First-principles data

Calculations on a (010)-oriented SnPb₂Hg surface (space group #8) (film thickness 3.4 Å) with GGA-PBE yield a work function of 3.97 eV.
Calculations on a nanosheet of Bi₂Sb₂Se₃Te₃ (space group #8) (1-layer-thick film) with PET-OMat-S (machine-learned potential) (remark: doubtful: it includes the strain energy of another functional's geometry) yield a formation energy of -0.24 eV/atom.
Calculations on a (110) surface slab of NiTiGe₂ (thickness ≈ 10 Å, indices referred to the ordered cell, Ir substituted for the outermost Ni) with r²SCAN+SOC yield a work function of 4.58 eV.
With WC, we obtain for the (001) surface of Mo (space group Im-3m) (7.8 Å film) (remark: doubtful: it includes the strain energy of another functional's geometry) a surface energy of 3.76 J/m2. In experiments on Mo (bcc, Im-3m), the mean surface energy is 2.2 J/m².
With SevenNet-l3i5 (machine-learned potential), we obtain for HfSiO4 (space group Pmma) a formation energy of -3.02 eV/atom. In experiments on HfSiO4 (I41/amd), the formation enthalpy is -2050 kJ/mol, or -3.542 eV/atom (powder, 298 K, drop solution calorimetry).
Calculations on a (110)-oriented half-Heusler FeTaSb surface (space group #216) (film thickness 8.3 Å) with r²SCAN yield a mean distance to the nearest neighbour of 2.458 Å, a distance between the film's outermost nuclei of 6.676 Å and a shortest distance between two atoms of 2.381 Å.
With GGA-PBE, we obtain for the (001) surface of rock-salt YSb (space group Fm-3m) (18.3 Å film) a calculated band gap of 0.00 eV.
With r²SCAN, we obtain for a (101̄0)-oriented TaBaS₃ surface (space group #194) (film thickness 17.6 Å) a work function of 2.88 eV.
With GGA-PBE, we obtain for a (112̄0)-oriented PbCdSSe surface (space group #160) (film thickness 6.1 Å) a calculated smallest direct gap of 2.099 eV.
With AM05, we obtain for SnAu₄Sc₄Ge₃ (space group #215) (remark: doubtful: the gap is so narrow that the bands may be inverted) a mean electron effective mass of 0.59 m_e.
With PET-OMAD-S (machine-learned potential), we obtain for the (010) surface of CuSe2 (space group Pnnm) (15.3 Å film) a surface energy of 0.23 J/m2.
Calculations on zinc-blende SiGe (space group #216) with GGA-PBE yield a volume of 21.9 Å³/atom.
Calculations on AgBiO2 (space group R-3m) with GGA-PBE yield a shear modulus (Hill average) of 19.72 GPa, a Young's modulus (Hill average) of 55.00 GPa, an elastic constant C11 of 114.3 GPa, an elastic constant C12 of 53.79 GPa, an elastic constant C13 of 75.36 GPa and an elastic constant C33 of 180.2 GPa.
Calculations on a (112̄0)-oriented W₂TaC₃ surface (space group #187) (film thickness 7.3 Å) with PET-OMat-S (machine-learned potential) yield a surface energy of 3.31 J/m2.
Calculations on the (100) surface of GeSi5 (space group I-4m2) (7.8 Å film, hydrogen-capped) with RPBE yield an ionization energy of 4.66 eV.
Calculations on a (110)-oriented alpha-tungsten monoboride surface (space group #141) (film thickness 5.5 Å) with LDA yield a surface energy of 3.10 J/m2.